Simulation summary

compound, space group, system, functional, remark, result, experiment
YSc3Pd8Cu4, "Immm, orthorhombic", -1.5% uniaxial strain along [001], PET-OMat-S (machine-learned potential), -, E(ε) − E(0) 1.529 meV/atom; uniaxial tensile stress (negative in compression) -2.095 GPa, -
LaAlF6, Fm-3m, +2% uniaxial strain along [110], CHGNet 0.3.0 (machine-learned potential), -, E(ε) − E(0) 0.360 meV/atom; uniaxial tensile stress (negative in compression) 0.377 GPa, -
Ga4AlBN6, "R3, rhombohedral", -, PET-OMat-S+D3(BJ) (machine-learned potential), -, heat of formation -0.76 eV atom⁻¹, -
SrHgGeSe4, "Ama2, orthorhombic", -, DFT-r2SCAN, -, V/N 28.5 Å3/atom, "volume 27.61 Å³/atom (293 K, diffraction)"
InAl3PAs3, "Pmm2, orthorhombic", -, DFT-HSE06, -, calculated minimum direct band gap 1.989 eV, -
Ti4Si2SnPb, "P2/m, monoclinic", -, DFT-HSE06, -, calculated band gap 0.00 eV, -
zirconium monosulfide, "P4/nmm, tetragonal", +2% uniaxial strain along [100], vdW-DF3-opt1, -, V/N 17.7 Å3/atom, unstrained ZrS (P4/nmm): volume 19.88 Å³/atom (diffraction)
Ag4WO5, I4/m, -2% biaxial strain in the (001) plane, BLYP, -, calculated band gap 0.00 eV, -
Pb2SnSiP4, I-4, -, DFT (LDA), doubtful: it relaxed to a cell whose proportions differ from the given one's by over 8%, V/N 23.4 Å3/atom, -
Sc5Sb4S, "I4/m, tetragonal", -, PET-OMat-S (machine-learned potential), -, heat of formation -1.09 eV atom⁻¹, -
Y3SnN, "Pm-3m, cubic", -, DFT-PBEsol, doubtful, heat of formation -1.21 eV atom⁻¹, -
FeNi2Sb, Fm-3m, -, DFT-r2SCAN, not the ground state, net magnetic moment μ 0.90 μ_B/atom, -